First-principles data

ordered AlP0.75As0.25 (#38), +1% biaxial strain in the (001) plane by DFT-PBE → lattice parameter along the a axis 3.972 Å, unit cell dimension b 7.944 Å, c lattice constant 11.01 Å, mass density 2.636 g/cc, nearest-neighbor distance averaged over all atoms 2.403 Å, shortest Al–X distance (X in the first shell) 2.389 Å
VNaO2S (#123), on the lattice of NaTaO2S by PET-OMat-S (machine-learned potential) (remark: without LO-TO splitting) → highest-frequency Γ mode without LO–TO splitting 380 cm-1
CuTi (#187), at 7.5 GPa by DFT-PBEsol → volume change -5.326 %
Si3Ge2C3 (#35), +1.5% biaxial strain in the (001) plane by mBJ → computed E_g (direct) 0.309 eV
Ge3C (#8) by DFT-PBE → mean bond length between the C site and its 4 nearest neighbours 2.022 Å
ordered Si0.5Ge0.25Sn0.25 (#115), -0.5% biaxial strain in the (110) plane by DFT-HSE06 → computed E_g (direct) 0.884 eV
PdPt3Si2 (#38), -1% biaxial strain in the (010) plane by DFT-PBEsol → lattice parameter along the a axis 7.096 Å, unit cell dimension b 11.31 Å, c lattice constant 6.367 Å, mass density 14.58 g/cc, nearest-neighbor distance averaged over all atoms 2.427 Å, shortest Pd–X distance (X in the first shell) 2.496 Å
HfZr5N6 (C2/m), +0.5% uniaxial strain along [010] by DFT-PBEsol → lattice parameter along the a axis 5.558 Å, unit cell dimension b 9.692 Å, c lattice constant 5.558 Å, mass density 8.459 g/cc, nearest-neighbor distance averaged over all atoms 2.252 Å, shortest Zr–X distance (X in the first shell) 2.269 Å
ordered Cd0.25Zn0.75O (#6) by GLLB-SC → computed E_g (direct) 1.713 eV; vs experiment: Cd0.25Zn0.75O (alloy, P63mc): band gap 2.46 eV (film, near-band-edge luminescence)
ordered WS0.75Se1.25 (#8) by PBE+D3(BJ) → shortest Se–X distance (X in the first shell) 2.525 Å, maximum distance from Se to its first-shell neighbors 2.542 Å
InLiTe2 (#166) by DFT-r2SCAN (remark: doubtful) → average DOS within approximately ±0.4 eV of the Fermi level 0.145 states/eV per atom
zinc-blende HgSe (F-43m) by DFT-r2SCAN → B_0 50 GPa; vs experiment: bulk modulus 50 GPa (zincblende)
ordered CdS0.5Se0.5 (#156), P3m1 order with 17% unlike pairs by MACE-MPA-0 (machine-learned potential) → volume 28.2 Å^3/atom
ScHF2 (#123) by DFT-PBEsol → computed E_g (direct) 2.936 eV
GaInPSb (#160), +1.5% biaxial strain in the (0001) plane, other dimensions held by DFT-PBEsol → strain-induced change in total energy 5.029 meV atom⁻¹, half-trace of the in-plane stress tensor (compression negative) 2.013 GPa
TiSi2NbC4 (#156), -0.8% biaxial strain in the (0001) plane by DFT-PBEsol → average DOS within approximately ±0.2 eV of the Fermi level 0.317 states/eV per atom, strain-induced change in total energy 2.068 meV atom⁻¹, half-trace of the in-plane stress tensor (compression negative) -3.394 GPa
Zr4Se4TeS3, atomically thin sheet by DFT-PBE (remark: doubtful) → ionization potential (IP) 5.52 eV
AlCdHg4Sr2 (#166) by DFT-PBE → B_0 34 GPa
Nb2O5 (#139) by LAK → computed E_g (direct) 1.577 eV; vs experiment: Nb2O5 (orthorhombic T-phase, Pbam): band gap 3.42 eV (powder, UV-vis spectroscopy)
AlGa2GdO6 (#146), on the lattice of InGa2AlO6 by DFT-PBEsol → magnetization M 0.70 μB/atom
ZnMgSSe (#156), +1.2% biaxial strain in the (0001) plane by DFT-PBEsol → lattice parameter along the a axis 4.050 Å, c lattice constant 6.433 Å, mass density 3.647 g/cc, nearest-neighbor distance averaged over all atoms 2.393 Å, shortest Se–X distance (X in the first shell) 2.470 Å, maximum distance from Se to its first-shell neighbors 2.595 Å
HfSnO4 (#65) by PBE0@PBE → computed E_g (direct) 4.665 eV
marcasite FeTe2 by PET-OMat-S (machine-learned potential) (remark: without LO-TO splitting) → highest-frequency Γ mode without LO–TO splitting 257 cm-1
alpha-Zr by DFT-PBE → average DOS within approximately ±0.2 eV of the Fermi level 1.016 states/eV per atom
Sc3AlN4 (Pm-3m) by DFT-PBEsol → Hill-averaged shear modulus G_H 169.1 GPa, polycrystalline Young's modulus (Hill) 403.0 GPa, C11 420.0 GPa, C12 116.8 GPa, C44 181.9 GPa
Ti2Mo2C3 (R3m) by DFT-PBE → volume 11.5 Å^3/atom
aragonite-type PbCO3 by DFT-PBE → maximum distance from Pb to its first-shell neighbors 2.803 Å
NbRu2VO8 (#6) by DFT-r2SCAN (remark: doubtful: the average over energy may be far from the value at the Fermi level itself, and can even change the other way) → average DOS within approximately ±0.4 eV of the Fermi level 0.385 states/eV per atom
ScIn2GaO6 (R3), +1.5% biaxial strain in the (10-10) plane by DFT-PBEsol → strain-induced change in total energy 3.865 meV atom⁻¹, half-trace of the in-plane stress tensor (compression negative) 3.780 GPa
TiZrPb2O6 (#123), at 4.5 GPa by WC → directionally averaged hole effective mass (harmonic mean) 0.417 m0
Hg2MgZn3Se6 (Cc) by DFT-PBEsol → formation enthalpy -0.59 eV atom⁻¹
ordered Mg0.5Zn0.5F2 (#65), +0.8% uniaxial strain along [010] by DFT (LDA) → maximum distance from Mg to its first-shell neighbors 1.972 Å, mean transverse strain ε_trans -0.161 %